DFT results

| Compound | Space group | Case | Method | Remark | Result | expt. |
|---|---|---|---|---|---|---|
| LN-type zinc metastannate | - | +1.2% [1-100] uniaxial strain | rigid-ion Morse (force field) | - | average volume per atom 11 Å^3/atom | - |
| Pt<sub>7</sub>Co | Fm-3m | ferromagnetic (001) planes stacked antiferromagnetically | DFT (PBEsol) | - | cell parameter a 7.757 angstrom; ρ<sub>calc</sub> 20.27 g/cm3; average nearest-neighbor distance 2.742 angstrom | - |
| Ta2Ge3 | C2/m | - | MACE-MPA-0 (machine-learned potential) | - | frequency of the lowest Γ-point optical mode (negative values denote imaginary frequencies) 88.03 cm^-1 | - |
| Al<sub>5</sub>Co<sub>4</sub>Mo | P4/mmm | under biaxial strain of -2.4% in the (001) plane | PET-OMat-S (machine-learned potential) | - | average volume per atom 12 Å^3/atom | - |
| LuScC3N6 | Cm | - | PBE0 | - | power reflection coefficient at 589 nm 13.39 %; n(589 nm) 2.154; imaginary part of the refractive index at 589 nm 0.000; n(193 nm) 2.656; imaginary part of the refractive index at 193 nm 0.985 | - |
| SrPdCl6 | R-3 | - | r2SCAN meta-GGA | - | elastic constant C<sub>33</sub> 45.83 GPa; elastic constant C<sub>44</sub> 14.33 GPa; aggregate shear-wave velocity V<sub>S</sub> 1.757 km s⁻¹; Debye temperature (elastic) 198.2 K | - |
| PdCo<sub>4</sub>Mn<sub>3</sub> | P-4m2 | - | r2SCAN meta-GGA | doubtful: two programs disagree under PBEsol | average volume per atom 13 Å^3/atom | - |
| HfSnSe2Te2 | Pm | -2% biaxial strain in the (001) plane | r2SCAN+D3(BJ) | - | average DOS within approximately ±0.4 eV of the Fermi level 0.241 states/eV per atom; ΔE vs. the undeformed cell 8.046 meV per atom; mean in-plane stress σ<sub>∥</sub> (positive = tensile) -2.281 GPa | - |
| Hf3Co4Al | R-3m | on the lattice of Hf3Ru4Al | r2SCAN meta-GGA | - | bulk modulus B<sub>0</sub> 115 GPa | - |
| Ag<sub>9</sub>NTe<sub>3</sub> | Pm-3m | - | r2SCAN meta-GGA | - | average DOS within approximately ±0.4 eV of the Fermi level 0.202 states/eV per atom; G<sub>Hill</sub> 10.18 GPa; E<sub>Hill</sub> 29.10 GPa; elastic constant C<sub>11</sub> 75.01 GPa; elastic constant C<sub>12</sub> 65.11 GPa; elastic constant C<sub>44</sub> 16.43 GPa | - |
| Lu<sub>2</sub>Si<sub>2</sub>O<sub>7</sub> (lutetium pyrosilicate) | C2/m | 4.5 GPa | DFT (PBEsol) | - | average volume per atom 12 Å^3/atom | Lu2Si2O7 (C2/m) at ambient pressure: volume 12.51 Å³/atom (293 K, diffraction) |
| C3H12BN | R3m | - | rVV10 | - | average volume per atom 8 Å^3/atom | volume 8.25 Å³/atom (150 K, diffraction) |